Simulation summary

revPBE gives monoclinic WNbAsP$_3$ (space group Cm) (-1.2% isotropic strain within the (001) plane) a near-Fermi-level density of states (DOS, window half-width ≈ 0.2 eV) of 0.370 states/eV per atom.
revTPSS gives Al (space group Fm-3m) a near-Fermi-level density of states (DOS, window half-width ≈ 0.2 eV) of 0.388 states/eV per atom and an average electron speed at the Fermi level of 14.82 10⁵ m/s.
PBEsol predicts that tetragonal CuMg$_4$O$_5$ (space group I4/mmm) has a near-Fermi-level density of states (DOS, window half-width ≈ 0.2 eV) of 0.306 states/eV per atom.
SCAN predicts that NiAs-type CrSb (space group P6$_3$/mmc) (+2.4% isotropic strain within the (10-10) plane) has a near-Fermi-level density of states (DOS, window half-width ≈ 0.2 eV) of 0.452 states/eV per atom, an average electron speed at the Fermi level of 4.612 10⁵ m/s, a spin polarisation in the vicinity of the Fermi level of 68.76 % and a maximum atom-resolved spin moment of 3.229 μB. Measurements on unstrained CrSb (P63/mmc) find an ordered moment of 2.5 μB (for Cr, 5 K, neutron powder diffraction).